KCuPO4 (P21): calculated and measured properties

Volume
- calculated, r2SCAN meta-GGA: 14.08 Å³/atom
- calculated, r2SCAN+U: 14.12 Å³/atom
- lab: 14.19 Å³/atom (diffraction)